1. CaPb3 (Pm-3m): MACE-MPA-0 (machine-learned potential) aggregate compressional wave velocity V_P 2.476 km/s, polycrystalline shear wave velocity 1.283 km/s, Debye temperature derived from elastic moduli 137.1 K
2. tetragonal Ba₂MnVO₆ (P4/mmm): DFT-PBEsol C13 109.8 GPa, C33 279.0 GPa, C44 131.2 GPa, maximum local spin moment 2.622 Bohr magnetons
3. orthorhombic CoAl₂ (Cmmm), at 15 GPa: DFT (LDA) theoretical band gap E_g 0.00 eV
4. CoNiO2 (P2/m): PET-OMat-S (machine-learned potential) (remark: doubtful) cell volume per atom 9.6 Å3/atom
5. CaGa4O7 (C2/c), -1% uniaxial strain along [001]: DFT-PBE lattice parameter a 13.31 Å, cell parameter along the b axis 9.260 Å, length of lattice vector c 5.631 Å, density ρ 4.255 g/cm^3, avg. NN distance r_NN 1.890 Å, minimum first-shell coordination distance d_min of Ga 1.826 Å
6. monoclinic ordered Ge₁.₅Si₁.₅N₄ (C2), +1.5% shear strain between [010] and [001]: HSE06@PBE theoretical band gap E_g 4.67 eV
7. trigonal ordered Sn₀.₂₅Si₀.₂₅Ge₀.₅ (P3m1): DFT-r2SCAN DOS(E_F) 0.029 states/eV per atom
8. tetragonal Cs₃NbO₈ (I-42m): revTPSS CBM effective mass 2.26 m₀
9. orthorhombic ordered CdS₀.₅Se₀.₅ (I2₁2₁2₁): DFT-r2SCAN lattice parameter a 6.011 Å, cell parameter along the b axis 6.011 Å, length of lattice vector c 24.02 Å, density ρ 5.141 g/cm^3, avg. NN distance r_NN 2.576 Å, minimum first-shell coordination distance d_min of S 2.551 Å
10. orthorhombic MgScGe₂ (Amm2), -0.8% biaxial strain in the (001) plane: DFT-PBEsol distance from Sc to its farthest first-shell neighbor 2.998 Å, out-of-plane strain ε_⊥ for the (001) orientation 0.378 %
11. GdRu2Ge2 (I4/mmm), +1% biaxial strain in the (001) plane: LDA+SOC net spin moment 1.39 μB per atom [experiment: unstrained GdRu2Ge2 (I4/mmm): saturation moment per atom = 1.4 μB (in a saturating field, 2 K, vibrating-sample magnetometry)]
12. hexagonal ordered GaTe₀.₅Se₀.₅ (P-6m2): HSE06@PBE theoretical band gap E_g 0.68 eV [experiment: GaTe0.5Se0.5 (alloy, monoclinic, C2/m): band gap = 1.8 eV (nanostructure, photoluminescence)]
13. rhombohedral ordered Na₀.₇₅Li₀.₂₅Br₀.₂₅Cl₀.₇₅ (R3m): DFT-PBE lattice parameter a 8.646 Å, length of lattice vector c 10.79 Å, density ρ 1.870 g/cm^3, avg. NN distance r_NN 2.550 Å
14. triclinic Hg₂MgZn₃Se₆ (P1), P1 order with 50% unlike pairs: DFT-PBEsol cell volume per atom 25.0 Å3/atom
15. ZrMoC2 (P4/mmm): DFT (LDA) electronic DOS in a window of about ±0.2 eV centered on the Fermi energy 0.418 states/eV per atom, average electron speed at the Fermi level 6.329 10⁵ m/s
16. L12 LaSn₃ (Pm-3m), +1.5% uniaxial strain along [001]: PET-MAD-S 1.6 (machine-learned potential) lowest Γ-point phonon frequency excluding acoustic modes (imaginary reported as negative) 38.11 1/cm
17. rhombohedral NaAuC₂N₂ (R-3), at 7.5 GPa: optB88-vdW CBM effective mass 0.06 m₀
18. otavite (CdCO₃): CHGNet 0.3.0 (machine-learned potential) cell volume per atom 12.1 Å3/atom [experiment: volume = 11.39 Å³/atom (diffraction)]
19. cubic TiC (Fm-3m), on the lattice of HfC: DFT-PBE electronic DOS in a window of about ±0.2 eV centered on the Fermi energy 0.177 states/eV per atom, average electron speed at the Fermi level 5.312 10⁵ m/s
20. SnBiSbTe4, sheet, +3% biaxial strain in its plane: DFT (LDA) E(ε) − E(0) 13.28 meV per atom, average in-plane stress (tensile positive) 2.905 N/m
21. orthorhombic WMoCu₃Al₃ (Pmm2), -1.6% uniaxial strain along [100]: DFT-PBE cell volume per atom 14.1 Å3/atom
22. trigonal Ag₂AuSn (P3m1), +1% biaxial strain in the (0001) plane: DFT-PBEsol lattice parameter a 3.060 Å, length of lattice vector c 9.347 Å, density ρ 11.64 g/cm^3, avg. NN distance r_NN 2.871 Å, minimum first-shell coordination distance d_min of Ag 2.825 Å, distance from Ag to its farthest first-shell neighbor 3.063 Å
23. HfPd2Te4Se2 (P3m1), -0.8% biaxial strain in the (0001) plane: PBE+D3(BJ) electronic DOS in a window of about ±0.2 eV centered on the Fermi energy 0.486 states/eV per atom, E(ε) − E(0) 1.137 meV per atom, average in-plane normal stress (+ tensile, − compressive) -0.924 GPa
24. monoclinic AgAsO₂ (C2), +1% uniaxial strain along [001]: DFT-PBEsol distance from Ag to its farthest first-shell neighbor 2.607 Å, mean transverse strain ε_trans -0.279 %